Computed values

According to optB86b-vdW+U, CrSiO3 (Pmma) (spins parallel) has a net moment of 0.80 μB/atom.

At the HSE06 level, La4AlSiNO8 (P21/c) (remark: without LO-TO splitting) shows a top optical phonon of 1065 cm-1.

According to MS0, Sr2CoCuP2 (P-6m2) has an energy of formation of -0.65 eV/atom.

According to SOGGA11, Cd3MgS2Se2 (Cmmm) (-0.5% uniaxial strain along [010]) has a volume of 21.1 Å³/atom.

At the vdW-DF-cx level, SrAsH (R3m) (+0.75% biaxial strain in the (0001) plane) shows a volume of 22.0 Å³/atom.

At the HSE06+D3(BJ) level, C4Cl3CoO4Si (R3) shows a calculated smallest direct gap of 5.430 eV, a shear modulus (Hill average) of 3.25 GPa, a Young's modulus (Hill average) of 8.57 GPa, an elastic constant C11 of 13.44 GPa, an elastic constant C12 of 7.56 GPa and an elastic constant C13 of 1.97 GPa.

At the HSE06+BSE level, Li3AsO4 (lithium arsenate) (P-43n) (-3% biaxial strain in the (001) plane) shows a binding energy of the lowest direct exciton of 1.004 eV, a reflectance at 589 nm of 7.982 % and a refractive index at 589 nm of 1.788.

At the mBJ level, AcCd2BiO6 (R3) (-3.6% biaxial strain in the (0001) plane) shows a mean electron mass of 0.45 m_e.

Experiment gives C5H13O3P (P21/c) a volume of 8.98 Å³/atom (100 K, diffraction). At the HSE06+D3 level, C5H13O3P (P21/c) shows a volume of 8.9 Å³/atom.

According to PBEsol, Cs2CaMg2Te4 (C2/m) has an energy of formation of -1.16 eV/atom.

At the r2SCAN+D3(BJ) level, C2H6Cl5TaTe (Cmc21) (at 2 GPa) shows a longest distance from H to its first shell of neighbours of 1.086 Å and a change in volume of -11.19 %.

At the SevenNet-l3i5 (machine-learned potential) level, La2Pt3ZnSn4 (P-4m2) (-1.5% biaxial strain in the (001) plane) shows an energy relative to the unstrained cell of 1.744 meV/atom and a mean in-plane stress, positive in tension of -0.811 GPa.

At the r2SCAN+SOC level, pyrochlore lanthanum zirconate (+2.4% biaxial strain in the (111) plane) shows an energy relative to the unstrained cell of 15.63 meV/atom and a mean in-plane stress, positive in tension of 6.980 GPa.

At the OFR2 level, VRuFePt (Pmmm) (remark: doubtful) shows a density of states within about 0.2 eV of the Fermi level of 0.853 states/eV per atom, a mean Fermi velocity of 3.360 10⁵ m/s, a spin polarisation near the Fermi level of -13.80 % and a largest spin moment on one atom of 2.597 μB.

At the LDA level, TaN (tantalum nitride) (P-62m) (+2% uniaxial strain along [1-100]) (remark: doubtful: the average over energy may be far from the value at the Fermi level itself, and can even change the other way) shows a density of states within about 0.2 eV of the Fermi level of 0.108 states/eV per atom.

At the MACE-MPA-0 (machine-learned potential) level, V2FeNi5 (Cmmm) shows a shear modulus (Hill average) of 111.1 GPa, a Young's modulus (Hill average) of 282.4 GPa, a Poisson's ratio (Hill average) of 0.271, a longitudinal speed of sound in a polycrystal of 6.539 km/s, a transverse speed of sound in a polycrystal of 3.665 km/s and an elastic Debye temperature of 540.8 K.

At the OFR2 level, Fe2CoNiGe8 (Immm) shows a net moment of 0.11 μB/atom.

At the PBEsol level, PrSCl (P4/nmm) (+1.2% shear strain between [110] and [001]) shows a largest spin moment on one atom of 1.924 μB and a shear stress of 0.412 GPa.

According to SevenNet-l3i5 (machine-learned potential), Ac2SeTeF2 (P-3m1) has an energy of formation of -2.86 eV/atom.

According to r2SCAN, Nb2V3Fe (R-3m) (+1.6% biaxial strain in the (0001) plane) has a lattice constant a of 5.108 Å, a lattice constant c of 11.70 Å, a density of 7.436 g/cm³, a mean distance to the nearest neighbour of 2.577 Å, a shortest distance from V to its first shell of neighbours of 2.444 Å and a longest distance from V to its first shell of neighbours of 2.554 Å.

According to MACE-MPA-0 (machine-learned potential), MnFe4PdCo2 (Pmmm) has a lowest optical phonon at the zone centre (negative if imaginary) of 76.33 cm⁻¹.

According to GLLB-SC, AuNCO (Cmcm) (at 8 GPa) has a calculated band gap of 1.70 eV.

At the PBEsol level, CaSe2 (Pna21) shows a volume of 25.3 Å³/atom.

According to r2SCAN0, Zn3Hg3Se5Te (P3m1) has a calculated band gap of 0.63 eV.